{"formula": "Cu3SbSe4", "sg": "P-43m, #215", "xc": "r²SCAN", "rigidity modulus [GPa]": 21.4, "modulus of elasticity in tension [GPa]": 57.9, "Poisson's ratio": 0.35, "theoretical density [g/cc]": 5.76, "bulk modulus (K) [GPa]": 65.6, "universal anisotropic index": 0.56, "observed": "Cu3SbSe4 (I-42m): shear modulus 19 GPa (298 K), Young's modulus 53 GPa (298 K), Poisson's ratio 0.3 (polycrystal, 96.6% dense, 295 K, from measured sound velocities), density 6 g/cm³ (298 K, pycnometric)"}
{"formula": "scandium cobalt sulfide Sc7Co2S2", "sg": "Imm2, #44", "xc": "r²SCAN", "absorption cross section per unit volume of a small sphere in water from 400 to 700 nm [μm²/μm³]": 17, "absorption cross section per unit volume of a small sphere in water from 700 to 1350 nm [μm²/μm³]": 6.2}
{"formula": "VRu6Si5", "sg": "Cmmm", "xc": "r²SCAN", "calculated band-gap energy [eV]": 0.00}
{"formula": "Bi2O2ICl", "sg": "P4mm", "xc": "HSE", "calculated band-gap energy [eV]": 2.34, "observed": "Bi2O2ICl (alloy, P4/nmm): band gap 1.86 eV (optical absorption edge)"}